InGa3Al3N7 (Cm) | HSE06@PBE | calculated smallest valence-to-conduction band gap at the same k-point 3.011 eV
LaTaCl8 (lanthanum tantalum chloride) (P2) | PBEsol (remark: doubtful: it includes the strain energy of another functional's geometry) | ΔHf -1.84 eV atom⁻¹
Ba2SnTiO6 (barium tin titanium oxide) (Pmm2) | revPBE (remark: doubtful: it includes the strain energy of another functional's geometry) | ΔHf -2.44 eV atom⁻¹
SrYCo4C4 (F222), on the lattice of SrYIr4C4 | revPBE | density of electronic states g(E) within roughly 0.2 eV on either side of the Fermi level 0.858 states/eV per atom
rutile nickelous fluoride (P4_2/mnm) | PBEsol | volume per atom 10.9 Å3/atom; vs experimental value: volume 11.11 Å³/atom (diffraction)
Sn2PbSi (tin lead silicide) (R3m) | PBE | density of electronic states g(E) within roughly 0.2 eV on either side of the Fermi level 0.120 states/eV per atom
Mo3MnN4 (P2/m) | PBEsol (remark: doubtful: it includes the strain energy of another functional's geometry) | ΔHf -0.50 eV atom⁻¹
BiMnO2S (P4mm), cell parameters taken from BiCoO2S | r2SCAN+rVV10 | density of electronic states g(E) within roughly 0.2 eV on either side of the Fermi level 0.137 states/eV per atom | spin polarisation of the electronic states near the Fermi level 100 % | maximum atom-resolved spin moment 3.259 μB